Simulation summary

crystal  symmetry  system  method  remark  result  experimental value
AlAg$_{5}$  -  (11$\bar{2}$0) surface slab, about 9 Å thick ({110} on the underlying cubic axes), with Pd for the outermost Ag  HSE06  -  calculated band gap 0.00 eV  -
M-yttrium orthotantalate  C2/c, no. 15  -  PBEsol  -  volume 12.1 Å³/atom  YTaO4 (P2/c): volume 12.25 Å³/atom (diffraction)
GaNi$_{2}$La$_{2}$  C2/c, no. 15  Zn$_{Ga}$ center, 1 in 6  HISS  -  density of states within about 0.4 eV of the Fermi level 0.495 states/eV per atom  -
Mo$_{8}$Ti$_{2}$Ge$_{3}$Si$_{3}$  P1, no. 1  -  r2SCAN+SOC  -  density of states within about 0.4 eV of the Fermi level 0.552 states/eV per atom  -
alpha-tellurium(IV) oxide  -  -  HSE06  -  calculated widest gap near the Fermi level 4.145 eV; calculated gap between filled and empty levels 4.145 eV  optical gap 3.69 eV (from a Tauc plot for an indirect gap, at room temperature, by diffuse reflectance, on a powder)
InCu$_{3}$Ag$_{2}$  P3m1, no. 156  Zn$_{Ag}$ center (site 3 of 4), 1 in 16  HSE06  -  density of states within about 0.4 eV of the Fermi level 0.260 states/eV per atom  -
PdFeSb$_{4}$  P2$_{1}$/c, no. 14  (010)-oriented surface, 12.7 Å film  HSE06  -  density of states within about 0.2 eV of the Fermi level 0.201 states/eV per atom  -
dittmarite-type KH$_{2}$CoPO$_{5}$  -  P$_{Co}^{0}$ center, 40-atom cell  r2SCANh  -  calculated gap between filled and empty levels 0.688 eV; net spin moment of the cell 8 μB; largest spin moment on one atom 2.593 μB  -
EuPdP  P63/mmc  (11-20) surface, 6.2 Å film  HSE06  doubtful: the cells may be in different spin or electronic states, so their differences needn't come from the stated change  net magnetic moment 2.16 μB/atom  -
GeSi7C2  R3m  neutral C vacancy (next to 3 Ge and 1 Si), 30-atom cell, from the pure elements  r2SCAN  -  formation energy 0.22 eV  -
Zn$_{2}$PtTi$_{5}$  I4/mmm, no. 139  (100)-oriented surface, 3.8 Å film  PBEsol  -  surface energy 1.94 J/m2  -
scheelite-type caesium pertechnetate  I4$_{1}$/a, no. 88  -  MACE-MPA-0 (machine-learned potential)  -  formation energy -1.89 eV/atom  -
Hg2Mo2O7  P2/c  W substituting for Mo, 1 in 8  r2SCAN  doubtful  substitution energy -0.84 eV  -
Ir$_{3}$CuAg$_{2}$Ni  Cm, no. 8  -  PBEsol  -  density of states within about 0.4 eV of the Fermi level 1.066 states/eV per atom; energy of mixing from NiAg2Cu4 and NiAg2Ir4 in the Cm structure 37.66 meV/atom  -
Ba2FeWO6  Fm-3m  Au substituting for Fe, 1 in 4  WC  -  density of states within about 0.4 eV of the Fermi level 0.280 states/eV per atom; net spin moment of the cell 12.63 μB; largest spin moment on one atom 3.765 μB  -
Ag$_{3}$Pd$_{2}$Mg$_{3}$  P$\bar{6}$2m, no. 189  Cd$_{Mg}$ center, 1 in 9  r2SCAN  -  substitution energy 0.39 eV  -
NiGeP$_{3}$  Cc, no. 9  -  PET-OMat-S (machine-learned potential)  -  shear modulus (Hill average) 53.59 GPa; Young's modulus (Hill average) 135.8 GPa; Poisson's ratio (Hill average) 0.267; longitudinal speed of sound in a polycrystal 6.077 km/s; transverse speed of sound in a polycrystal 3.424 km/s; elastic Debye temperature 447.3 K  -
GaKPH  P3m1, no. 156  N$_{P}$ center, 1 in 9  r2SCANh  -  calculated widest gap near the Fermi level 2.265 eV; calculated gap between filled and empty levels 2.265 eV  -
SnMnS$_{4}$  P2/m, no. 10  -  rVV10  -  mean spacing of the layers 5.510 Å  -
HfIn$_{2}$Se$_{3}$  P2$_{1}$/m, no. 11  V$_{Hf}^{0}$ center, 48-atom cell, from the pure elements  rVV10  -  formation energy 4.02 eV  -
CoLa$_{2}$Ba  R3m, no. 160  -  r2SCAN  -  volume 37.3 Å³/atom  -
NbNi2Sn  Fm-3m  -  PET-OMat-S (machine-learned potential)  -  formation energy -0.21 eV/atom  -
Bi2O2Se  C2/c  (100) surface, 16.5 Å film  WC  -  electron affinity 3.06 eV  -
Cu$_{3}$AsS$_{4}$  Pmn2$_{1}$, no. 31  -  GW (G0W0@r2SCAN)  -  calculated widest gap near the Fermi level 0.807 eV; calculated gap between filled and empty levels 0.480 eV  band gap 1.24 eV